HfSiSe (P4/nmm): theory against experiment

Lattice constant c: calculated: DFT-r2SCAN 8.332 Å; DFT-PBE 9.151 Å; DFT-PBEsol 8.239 Å; PBE+D3(BJ) 8.294 Å | experiment: 8.32 Å (tetragonal)
Volume: calculated: DFT-r2SCAN 19.2 Å³/atom; PET-OMAD-S+D3(BJ) (machine-learned potential) 16.98 Å³/atom; PET-MAD-S 1.6 (machine-learned potential) 18.45 Å³/atom; PET-MAD-S 1.6+D3(BJ) (machine-learned potential) 18.01 Å³/atom; PBE+D3(BJ)-ATM+SOC 17.7 Å³/atom; DFT-PBE 18.25 Å³/atom; DFT (LDA) 17.21 Å³/atom; r²SCAN+rVV10 18.08 Å³/atom; PBE+D3(BJ) 17.62 Å³/atom; rev-vdW-DF2 18.02 Å³/atom; r²SCAN+D4 18.16 Å³/atom; PET-OMat-S (machine-learned potential) 18.42 Å³/atom; CHGNet 0.3.0+D3(BJ) (machine-learned potential) 19 Å³/atom; DFT-PBEsol 17.57 Å³/atom | experiment: 18.27 Å³/atom (diffraction)
Lattice constant a: calculated: DFT-r2SCAN 3.605 Å; DFT-PBE 3.551 Å; DFT-PBEsol 3.578 Å; PBE+D3(BJ) 3.575 Å | experiment: 3.63 Å
Density: calculated: rev-vdW-DF2 8.77 g/cm³; DFT-r2SCAN 8.2 g/cm³; r²SCAN+rVV10 8.74 g/cm³; DFT-PBE 8.138 g/cm³; DFT-PBEsol 8.985 g/cm³; r²SCAN+D4 8.7 g/cm³; PBE+D3(BJ) 8.968 g/cm³ | experiment: 8.65 g/cm³ (tetragonal, X-ray density)